[r²SCAN] ordered Ga0.4Al0.6P [Cm], uniaxially strained by -1.5% along [100]: volume = 20.2 Å³ per atom
[GGA-PBEsol] FeIr4Mg3 [P4/mmm]: volume = 14.1 Å³ per atom
[PET-MAD-S 1.6 (machine-learned potential)] Pt6GaSn [Fm-3m], at 9 GPa: volume = 15.0 Å³ per atom
[PET-OMat-S (machine-learned potential)] Ga4B3N7 [R3m]: volume = 9.2 Å³ per atom
[SCAN] BeSe2 [Pnnm], at p = 2 GPa: volume = 17.3 Å³ per atom
[GGA-PBEsol] Ag9InSn2 [P-6m2], ε_biax = +3% in the (0001) plane: volume = 19.2 Å³ per atom
[GGA-PBEsol] Cd3Sn2Se2Te3 [C2/m], -0.75% biaxial strain in the (001) plane: volume = 26.5 Å³ per atom
[HSE] BaZnCdGa2 [Imm2]: volume = 24.0 Å³ per atom
[GGA-PBEsol] open-framework Si (Si24) [Cmcm]: volume = 21.7 Å³ per atom [experimental value: Si (Fd-3m): volume = 20.02 Å³/atom (diffraction)]
[HISS] niobium monoboride [Pnma]: volume = 11.2 Å³ per atom [experimental value: NbB (Cmcm): volume = 11.39 Å³/atom (diffraction)]
[r²SCAN] Li3BiS4 [I4/mmm]: volume = 18.6 Å³ per atom
[PET-OMAD-S+D3(BJ) (machine-learned potential)] In3GaAl3Sb7 [R3m]: volume = 30.2 Å³ per atom
[GGA-PBEsol] PbTl2MoWO8 [R3m]: volume = 17.4 Å³ per atom
[GGA-PBEsol] Pb3Mg2Sn3S8 [Cm]: volume = 23.0 Å³ per atom
[PBEsol+SOC] PoCl2 [P4/mmm], input structure in space group P4/mmm: volume = 28.3 Å³ per atom [experimental value: PoCl2 (Pmmm): volume = 23.77 Å³/atom (diffraction)]
[MACE-MPA-0 (machine-learned potential)] ordered Ta2.5Nb0.5S4 [Pm]: volume = 19.3 Å³ per atom
[AM05] gamma′-tetracobalt nitride: volume = 9.8 Å³ per atom
[PET-OMat-S (machine-learned potential)] VCo3 [P63/mmc], +1.5% biaxial strain in the (0001) plane: volume = 11.1 Å³ per atom [experimental value: unstrained VCo3 (P6/mmm): volume = 11.21 Å³/atom (diffraction)]
[MACE-MPA-0 (machine-learned potential)] Fe7InCN [P4/nmm]: volume = 11.2 Å³ per atom
[PET-OMAD-S (machine-learned potential)] Pd8Sn2Bi [C2/m], uniaxially strained by -0.8% along [100]: volume = 16.5 Å³ per atom
[rVV10] fluorine [Cmce], at p = 6 GPa: volume = 10.5 Å³ per atom
[HISS] Ca7Bi3O2 [I4/mmm]: volume = 25.4 Å³ per atom
[r2SCAN+D3(BJ)-ATM] CuSnO2 [C2/m]: volume = 16.7 Å³ per atom
[HSE] BaLiBi [P6_3/mmc]: volume = 33.3 Å³ per atom
[LAK] fcc silver, ε_biax = +1.5% in the (111) plane (remark: doubtful: the k-mesh, or the interpolation on it, may be too coarse): volume = 19.7 Å³ per atom [experimental value: unstrained Ag (Fm-3m): volume = 17.05 Å³/atom (293 K, diffraction)]
[GGA-PBEsol] pyrite-type lead dioxide [Pa-3]: volume = 12.8 Å³ per atom [experimental value: PbO2 (P42/mnm): volume = 13.87 Å³/atom (diffraction)]
[r²SCAN] Lu3CuO6 [P-1], uniaxially strained by -1.5% along [010]: volume = 12.2 Å³ per atom
[HSE] La2AgAs2O [C2/m], uniaxially strained by +1.6% along [001]: volume = 22.5 Å³ per atom
[PET-OMat-S (machine-learned potential)] Ta2Al [I4/mmm]: volume = 17.5 Å³ per atom
[SevenNet-0 (machine-learned potential)] K2Zn3Cd5P2As4 [Fmm2]: volume = 24.2 Å³ per atom
[GGA-PBEsol] Ta5WNb6 [Immm]: volume = 17.4 Å³ per atom
[PET-OMAD-S+D3(BJ) (machine-learned potential)] SbN9 [R-3]: volume = 13.4 Å³ per atom